Simulation summary

## Fe$_{3}$Ge (No. 221)
PBEsol results
E$_{form}$: -0.13 eV per atom

## monoclinic CoGe (No. 12), biaxial ε$_{∥}$ = +1.5%, (001) plane
PET-MAD-S 1.6 (machine-learned potential) results
E$_{strained}$ − E$_{unstrained}$: 5.193 meV/atom
⟨σ$_{∥}$⟩ (tension positive): 4.166 GPa

## ZnMg$_{2}$O$_{3}$ (No. 164), biaxial ε$_{∥}$ = +1.2%, (0001) plane
rigid-ion Morse (force field) results
mean atomic volume: 9.5 Å3/atom

## SnHfCa$_{2}$O$_{6}$ (No. 12)
SevenNet-0+D3(BJ) (machine-learned potential) results
remark: without LO-TO splitting
ω$_{max}$(Γ): 756 cm-1

## Ga$_{3}$In$_{2}$As$_{5}$ (No. 119)
PBEsol results
remark: without LO-TO splitting
ω$_{max}$(Γ): 260 cm-1
measured: In0.4Ga0.6As (alloy, F-43m): highest zone-centre phonon = 260 cm⁻¹ (far-infrared reflectivity)

## orthorhombic tridymite (SiO$_{2}$) (No. 20), +2% equibiaxial strain in (001), other strain components zero
PBE results
mean nearest-neighbour (NN) spacing: 1.631 Å
min. O–1NN distance: 1.625 Å
longest center-to-vertex distance in the O coordination polyhedron: 1.637 Å

## Re$_{4}$KRbAs$_{4}$ (No. 12)
PBE results
calculated bandgap energy: 0.00 eV

## CoSi (No. 59)
MACE-MPA-0 (machine-learned potential) results
E$_{form}$: -0.42 eV per atom
measured: CoSi (FeSi type, P213): formation enthalpy = -24 kcal/mol

## Heusler InNi$_{2}$Mn
MACE-MPA-0 (machine-learned potential) results
Hill shear modulus: 39.77 GPa
Young's modulus (Voigt–Reuss–Hill average): 108.1 GPa
C$_{11}$: 142.3 GPa
C$_{12}$: 121.5 GPa
C$_{44}$: 88.79 GPa
ν$_{H}$: 0.360

## Tl$_{3}$AsSe$_{2}$S (No. 8)
RPBE results
electron band mass: 0.64 m₀

## Sn$_{4}$S$_{5}$Se$_{3}$ (No. 160), biaxial ε$_{∥}$ = -1.6%, (0001) plane
LDA results
ε$_{zz}$ (z normal to the (0001) plane): 0.719 %

## AlGa$_{2}$As$_{3}$ (No. 156)
LDA results
mean atomic volume: 22.2 Å3/atom

## Au3Pb (Fm-3m)
TPSS results
mean atomic volume: 20.1 Å3/atom

## MoWO$_{6}$ (No. 123), pressurized to 10 GPa
PBEsol results
a-axis lattice constant: 3.744 Å
c-axis lattice parameter: 7.487 Å
calculated density: 5.947 g/cc
mean nearest-neighbour (NN) spacing: 1.870 Å
min. Mo–1NN distance: 1.866 Å
longest center-to-vertex distance in the Mo coordination polyhedron: 1.872 Å

## Ti$_{2}$PbSrO$_{6}$ (No. 107), -0.75% strain applied along the [001] axis
MACE-MPA-0 (machine-learned potential) results
E$_{strained}$ − E$_{unstrained}$: 0.125 meV/atom
uniaxial tensile stress (negative in compression): -0.448 GPa

## LiBr (No. 216)
PBE0 results
calculated min. direct gap: 6.936 eV
measured: LiBr (Fm-3m): optical gap = 7.2 eV (lowest absorption peak)